Li$_{3}$IrPd$_{4}$Cd$_{4}$In$_{4}$ (114) in P4/mmm by r2SCAN+rVV10 → E$_{surf}$ 1.2 J/m^2
GaV$_{4}$Te$_{4}$Se$_{4}$ in F-43m by HSE → calculated bandgap 0.7 eV
ordered Ge$_{0.125}$Si$_{0.875}$C in P3m1 by r2SCAN+rVV10 → G 196 GPa, Young modulus 456 GPa
Sr$_{2}$GaS$_{3}$ in C2/m by r2SCAN+rVV10 → self-trapping energy E$_{ST}$ of a hole 0.50 eV, position of the hole polaron level relative to the valence band edge 1.23 eV
Cd$_{5}$Sn$_{3}$Ge$_{2}$N$_{10}$ in Pna2$_{1}$ by the study of doping limits (r2SCAN, against HSE06's band edges) → n-type Fermi-level limit below E$_{C}$ -1.78 eV, Fermi-level limit for hole doping, measured upward from the top of the valence band 1.52 eV
Ta$_{3}$V$_{4}$Sn$_{3}$C$_{5}$ in R3m, compare: mixture by LDA against the same mixture relaxed again → LDA decomposition energy (compound minus competing-phase mixture) 66 meV per atom
Ag$_{2}$HgSI$_{2}$ in Cmc2$_{1}$, missing iodine atom by the study of a defect in DD-RSH-CAM (with r2SCAN+rVV10's lattice and size correction) → donor level below the CBM (DD-RSH-CAM) 1.31 eV, defect acceptor level above the VBM (DD-RSH-CAM) 1.91 eV, DD-RSH-CAM energy separation between the deepest anion vacancy level and the nearer band edge 1.31 eV
HfGeO$_{4}$ in I4$_{1}$/amd by HSE → calculated bandgap 6.2 eV
Ba$_{2}$MgAu$_{3}$ in Pmmn by r²SCAN → volume per atom 29 Å³/atom
ScGaO$_{3}$ in P6$_{3}$cm by r²SCAN (remark: without LO-TO splitting) → highest phonon wavenumber at q = 0 (without LO–TO splitting) 718 1/cm
Rb$_{3}$Bi$_{2}$V$_{3}$O$_{12}$ in C2/c by HSE → calculated bandgap 4.2 eV
Tl$_{2}$In$_{2}$SiSe$_{6}$ in I4/mcm by r2SCAN+rVV10 → magnetic moment 0.0 μ_B/atom
Li$_{4}$Mg$_{2}$GeSi$_{3}$Te$_{4}$S$_{8}$ in P1 by r²SCAN (remark: with spin-orbit coupling) → decomposition energy (negative if stable) 81 meV per atom
α-Al$_{4}$SiC$_{4}$ (20-21) by r²SCAN (remark: may be polar) → E$_{surf}$ 1.9 J/m^2
Cu$_{4}$Mg$_{3}$TeO$_{8}$ in C2/m by HSE → formation energy per atom -1.5 eV/atom
LaSe$_{2}$ in P2$_{1}$/c by HSE → calculated bandgap 0.7 eV; vs measured: LaSe2 (P21/c): band gap 1.06 eV (film, optical transmission)